With RPA@r2SCAN, we obtain for ZnCu4Hf [F-43m] (remark: doubtful: it includes the strain energy of another functional's geometry) an enthalpy of formation of -0.15 eV per atom.
With rMS-RPBEl, we obtain for scheelite-type calcium molybdate a conduction-band effective mass of 2.63 m_0.
With revTPSS, we obtain for KInBa2Br6 [R3] a calculated energy gap of 3.91 eV.
With WC, we obtain for tetragonal rutile tin dioxide a volume of 12.1 Å³ per atom. Measurements on it find a volume of 11.91 Å³/atom (diffraction).
Calculations on Pt2Cu3 [R-3m] (on the lattice of Co2Cu3) with hybrid DFT (HSE06) yield a calculated energy gap of 0.00 eV.
Calculations on Sc3Hf3MnTeSe [P-6] (spins ferromagnetic) with hybrid DFT (HSE06) yield a net spin moment of 0.29 μB per atom.
Calculations on TiBi2SrO6 [R3] with hybrid DFT (HSE06) yield a calculated energy gap of 3.96 eV.
Calculations on TaMnRh2 [P4/mmm] with DFT-PBEsol yield a mass density of 12.77 g/cm³, a mean NN distance of 2.654 Å, a lattice constant a of 2.881 Å, a unit-cell parameter c of 20.76 Å and a ⟨d⟩ from the Ta site to its 12 NNs of 2.806 Å.